DFT results

CHGNet 0.3.0 (machine-learned potential) predicts that Co<sub>2</sub>IrNi<sub>3</sub>Ga<sub>2</sub> (P-4m2) (ε<sub>biax</sub> = +1.5% in the (001) plane) (remark: doubtful: it relaxed to a cell whose proportions differ from the given one's by over 8%) has a mean atomic volume of 12.0 Å^3/atom.
hybrid DFT (HSE06) predicts that VAu<sub>4</sub> (C2/m) (ε<sub>biax</sub> = +3% in the (100) plane) has a mean atomic volume of 17.6 Å^3/atom.
MACE-MPA-0 (machine-learned potential) predicts that Ce<sub>2</sub>RhGe (P2<sub>1</sub>/m) has a mean atomic volume of 23.5 Å^3/atom.
PET-OMat-S (machine-learned potential) gives CoAgInBi (Pmn2<sub>1</sub>) (uniaxial strain ∥ [100]: -2.25%) a mean atomic volume of 21.0 Å^3/atom.
LAK predicts that antiperovskite Lu3AlC (Pm-3m) has a mean atomic volume of 21.4 Å^3/atom.
PET-OMat-S (machine-learned potential) predicts that Pd<sub>6</sub>In (R-3) has a mean atomic volume of 16.1 Å^3/atom.
PET-OMat-S (machine-learned potential) predicts that Au<sub>5</sub>Ag<sub>4</sub>Sb (P3m1) (pressure: 8 GPa) has a mean atomic volume of 19.5 Å^3/atom.
PET-OMat-S (machine-learned potential) gives ScPtNiCu (Pmmm) a mean atomic volume of 14.3 Å^3/atom.
DFT (r2SCAN) gives Li<sub>2</sub>SrPH (Cmcm) a mean atomic volume of 16.2 Å^3/atom.
DFT (LDA) predicts that rock-salt GeSe (pressure: 2 GPa) has a mean atomic volume of 20.4 Å^3/atom. In the lab, GeSe (Pnma) at ambient pressure shows a volume of 22.91 Å³/atom (diffraction).
HSE12s gives Al<sub>2</sub>Ge<sub>3</sub> (Fmmm) a mean atomic volume of 17.7 Å^3/atom.
PET-MAD-S 1.6 (machine-learned potential) predicts that Zn<sub>6</sub>Si<sub>2</sub>NF (Fm-3m) has a mean atomic volume of 14.8 Å^3/atom.
rev-vdW-DF2 gives TaPt2S3Se3 (Cm) a mean atomic volume of 20.3 Å^3/atom.
DFT (PBEsol) gives ZnPo (P6<sub>3</sub>mc) a mean atomic volume of 31.0 Å^3/atom. In experiments on ZnPo (F-43m), the volume is 31.39 Å³/atom (diffraction).
DFT (PBEsol) gives Sr4CaS5 (I4/mmm) a mean atomic volume of 25.9 Å^3/atom.
PET-OMat-S (machine-learned potential) gives ordered Si<sub>0.5</sub>Sn<sub>0.5</sub> (P6<sub>3</sub>mc) a mean atomic volume of 28.0 Å^3/atom.